SrMg5Sb4 (P-3m1); r2SCAN+rVV10; volume 28 Å³/atom
CdHgSiTe₄ (P4̄2₁m, No. 113); DFT-r2SCAN; volume 35 Å³/atom
BaCdTe2 (Pnma); DFT-r2SCAN; volume 38 Å³/atom
GeMg₃Sr (I4mm, No. 107); DFT-r2SCAN; volume 26 Å³/atom
rhombohedral chromium sesquiselenide; DFT-r2SCAN; volume 20 Å³/atom [experiment: volume 19.49 Å³/atom (diffraction)]
AsTe₂Tl (Cc, No. 9); DFT-r2SCAN; volume 35 Å³/atom
GeI₃Na (R3c, No. 161); r2SCAN+rVV10; volume 37 Å³/atom
LiRh₂Ru₂Tc (P6̄m2, No. 187); DFT-r2SCAN; volume 14 Å³/atom
AgBaNaZn (R3m, No. 160); DFT-r2SCAN; volume 30 Å³/atom
monocalcium silicate (I4/mcm, No. 140); DFT-r2SCAN; volume 9 Å³/atom [experiment: CaSiO3 (P-1): volume 12.56 Å³/atom (diffraction)]
Cd₄PdSr₅ (P4/m, No. 83); DFT-PBEsol; volume 30 Å³/atom
CuLiPt (P3m1, No. 156); DFT-PBE; volume 14 Å³/atom
Al₂LaLuO₆ (Pmn2₁, No. 31); DFT-r2SCAN; volume 10 Å³/atom
trisodium yttrium hexafluoride (P1̄, No. 2); DFT-r2SCAN; volume 13 Å³/atom
Ca₃InS₄ (I4/mmm, No. 139); r2SCAN+rVV10; volume 23 Å³/atom
MgBCH (Pmn2₁, No. 31); DFT-r2SCAN; volume 9 Å³/atom
Li5SrIr2 (P4/mmm); DFT-r2SCAN; volume 16 Å³/atom
Ba₂CuNi (P6₃/mmc, No. 194); DFT-r2SCAN; volume 34 Å³/atom
tsumoite (bismuth monotelluride); rev-vdW-DF2; volume 35 Å³/atom [experiment: volume 33.89 Å³/atom (diffraction)]
caesium cyanide (R3m, No. 160); r2SCAN+rVV10; volume 24 Å³/atom
CaY2SnC (P4/mmm); DFT-r2SCAN; volume 24 Å³/atom
CuNa₅O₂Te (P4/mmm, No. 123); DFT-PBEsol; volume 20 Å³/atom
potassium yttrium carbonate (P312, No. 149); DFT-r2SCAN; volume 14 Å³/atom
B₂Os₃Tm (P6/mmm, No. 191); DFT-r2SCAN; volume 13 Å³/atom